Computed values

crystal  space group  system  functional  remark  result  experiment
K2NiF6  Fm-3m  -  r2SCAN+U  -  E_form -2.4 eV per atom  formation enthalpy = -1963 kJ/mol (at 298 K, by solution calorimetry)
Lu2Ti2O7  P21  -  HSE06  -  optical permittivity ε_opt 4.63; refractive index n 2.15; Δn 0.077; below-gap reflectance 0.133; clamped-ion polarisability 16.3 Å³ per formula unit  -
BaSiP2  #122  -  r2SCAN+rVV10 and r2SCAN  signs depend on the cell's orientation  e14 0.16 C/m2; e36 0.67 C/m2  -
LiC5H3O2N4·2H2O  P1  -  r2SCAN+rVV10 and r2SCAN  -  frequency of the strongest IR mode 3259 cm⁻¹; intensity of the strongest infrared line 4617 km/mol; total intensity of the IR-active modes 20226 km/mol; ω_LO,max 3477 cm⁻¹  -
Y2CuAuO4  #187  -  r2SCAN  signs depend on the cell's orientation  piezoelectric strain tensor component d22 -0.5 pC/N  -
AgGaAl4S8  #111  -  HSE06  -  optical permittivity ε_opt 4.71; refractive index n 2.17; Δn 0.021; below-gap reflectance 0.136; clamped-ion polarisability 40.1 Å³ per formula unit  -
β-ZrSi  Cmcm  -  r2SCAN + SOC  The undoped crystal's own electrons and holes change the coefficient by 10 μV/K or more up to 10²¹ per cm³ at 300 K, up to 10²¹ at 600 K and up to 10²¹ at 900 K, and the second set's often at heavier doping and lower temperature too. Those values, of which some even have their sign reversed, hang on the overlap, and on giving electrons and holes the same relaxation time. HSE06 gives these bands no gap  intrinsic carrier concentration n_i at room temperature 1.5e+21 cm⁻³; intrinsic carrier concentration n_i at T = 600 K 1.6e+21 cm⁻³; intrinsic carrier concentration n_i at T = 900 K 1.7e+21 cm⁻³  -
Ag4(SO4)Te  #198  -  r2SCAN  signs depend on the cell's orientation  d14 (SHG) -15.6 pm/V  -
tetragonal perovskite PbVO3  -  absolute temperature 600 K  r2SCAN+U  -  κ_L 5.2 W/(m K); monoisotopic lattice thermal conductivity 5.2 W/(m K); κ_L at 100 nm grain size 3.7 W/(m K); lattice thermal diffusivity 1.8 mm²/s; C_V per unit volume 2.83 MJ/(m³ K); C_v-weighted anharmonic phonon linewidth as % of frequency 4.0  -
Se2S  #5  -  r2SCAN+rVV10 and r2SCAN  -  electron polaron coupling constant α 0.151; electron polaron binding energy 3.1 meV; polaron mass for electrons 0.32 m₀; mean polar LO phonon energy 20 meV  -
IrAl3  P63/mmc  -  r2SCAN  -  averaged Ir self-IFC 198 N/m; averaged Al self-IFC 149 N/m  -
Gd2Si2O7  P21/c  at 300 K  r2SCAN  -  third-order anharmonic force in classically sampled thermal configurations as a percent of the harmonic force 14; 100 × τ_4ph⁻¹/τ_total⁻¹ for heat-carrying modes 10; off-diagonal contribution to lattice thermal conductivity in percent 7  -
WMoSeS3  #156  -  r2SCAN  -  powder SHG coefficient 2.85 pm/V; d_max for E(2ω) ∥ E(ω) 4.08 pm/V; Miller δ 0.002 pm/V  -
Ba3GeO4  #31  free holes  HSE06 + SOC  -  thermopower at 900 K for a doping level of 1e+18 cm⁻³ 719 μV/K; thermopower at 900 K for a doping level of 1e+19 cm⁻³ 521 μV/K; thermopower at 900 K for a doping level of 1e+20 cm⁻³ 326 μV/K; thermopower at 900 K for a doping level of 1e+21 cm⁻³ 153 μV/K  -
Ag2HgSiS4  #31  -  r2SCAN  -  upper limit of the energy barrier to polarisation reversal 227 meV per atom; polar well depth ΔE per atom (upper bound) 227 meV per atom; upper limit on the intrinsic ferroelectric switching field E_sw 45.4 MV/cm; total-energy difference E(nonpolar reference) − E(polar) 227 meV per atom  -
La2Mg4RhAg  #38  -  r2SCAN  -  a-axis plasma energy 2.8 eV; b-axis plasma energy 3.9 eV; ħω_p,c 2.0 eV  -